Simulation summary

[HSE06+D3] ordered InSe0.75S0.25 in P2/m, 2D form, 2-layer: computed E_g = 1.97 eV
[HSEsol+SOC] orthorhombic perovskite NaO3Os, (100) face, film thickness 5.4 Å (remark: doubtful): computed E_g = 0.24 eV [measured: bulk NaO3Os (Pnma): band gap 0.1 eV (extrapolated to 0 K, by optical conductivity)]
[DFT-HSE06] SeSn in I4/m, (110) face, film thickness 12.1 Å: computed E_g = 1.82 eV [measured: bulk SeSn (Pnma): band gap 0.9 eV (approximate)]
[DFT-r2SCAN] MgSc4Y5 in P4/mmm, (110) face, film thickness 7.3 Å: computed E_g = 0.00 eV